First-principles data

Crystal	Symmetry	System	experiment	Method	Remark	Computed min. direct gap [eV]
LiCaN	Pnma	-1% (001) biaxial strain	-	DFT (PBEsol)	-	1.503
GaAl2N3	P3m1	-	GaAl2N3 (alloy, P63mc): band gap 4.87 eV (film, optical transmittance and reflectance)	GW (G₀W₀@PBE)	-	4.196
Sb2STe2	-	freestanding sheet, +1.2% equibiaxial in-plane strain	-	DFT (PBE)	-	0.739
calcium metavanadate	C2/m	under an applied pressure of 1.5 GPa	-	r2SCAN meta-GGA	-	3.118
Cs2AgLaCl6	Fm-3m	on the lattice of Cs2AgAuCl6	-	vdW-DF2	-	3.590
berndtite (tin disulfide)	P-3m1	-	smallest direct gap 2.88 eV (CdI2 type (C6), direct transition, optical absorption)	GW (G₀W₀@PBE)	-	2.589
BeZnSeTe	Pmm2	-	-	PBE+D3(BJ)	-	1.450
Y4AsO4Cl	P2/m	+1% [010] uniaxial strain	-	PBE0@PBE	-	2.777
CdZn3STe3	Pmm2	-	-	HSE03	-	1.240
Y3InN4	R-3m	+1.2% biaxial strain in the (0001) plane	-	r2SCAN meta-GGA	-	1.976
magnesium oxide	R-3m	-	MgO (rock-salt, Fm-3m): band gap 7.8 eV (approximate)	WC	-	4.035
Ga3Al5N8	P3m1	P3m1 ordering, 12% unlike pairs	-	WC	-	2.745
AuScBr4	C2/m	-	-	PBE+D3(BJ)	-	0.773
Mg2AsI	R3m	-	-	HSE03	-	1.291
KBiZr2O6	P4/mmm	-	-	HSE06@PBE	-	4.056
W4S5Se3	Cm	-	-	HSE06@PBE	-	1.850
monoclinic silver carbonate	-	-1.6% [010] uniaxial strain	-	HSE06@PBE	-	2.629
BaCaHf2O6	Pm	+0.75% [010] uniaxial strain	-	HSE06@PBE	-	5.645
HfSiGeO6	P2	-	-	HSE06@PBE	-	6.250
Mg3Cd2O5	Immm	in the unit cell of Mg3Zn2O5	-	HSE06 hybrid DFT	-	4.096
demicheleite-(Br) (BiSBr)	Pnma	+2.4% uniaxial strain along [010]	BiSBr (Pnma): smallest direct gap 2.25 eV (nanostructure, optical absorption)	HSE06@PBE	-	2.722
hafnium disulfide	P-3m1	in the unit cell of HfSe2	-	DFT-LDA	-	1.746
MgZnSn2O6	R3	-	-	DFT (PBEsol)	-	2.077
MgZn5O6	R3	-	-	HSE06@PBE	-	2.870
Cd2MgS3	P3m1	-	-	r2SCAN meta-GGA	-	1.973
NaSbSeTe	-	freestanding sheet, -1.2% uniaxial strain along the shortest lattice vector	-	r²SCAN+D3(BJ)	-	0.293
wurtzite ZnTe	P63mc	-	ZnTe (P63mc): band gap 2.3 eV (nanostructure, micro-photoluminescence of single nanowires at room temperature)	RPBE	-	1.082
calcium hafnate	Pm-3m	in the unit cell of SrHfO3	-	HSE06@PBE	-	5.631
orthorhombic silicon diselenide	-	+1.5% (001) biaxial strain	-	GW (G₀W₀@PBE)	-	3.513
Na3TaNb2O9	P-3m1	under an applied pressure of 15 GPa	-	HSE06@PBE	-	4.055
TaVO5	Cmmm	under an applied pressure of 4.5 GPa	-	r2SCAN meta-GGA	doubtful: the gap is so narrow that the bands may be crossed or inverted	0.035
CaGeMoO6	P312	in the unit cell of SrGeMoO6	-	DFT (PBE)	-	1.984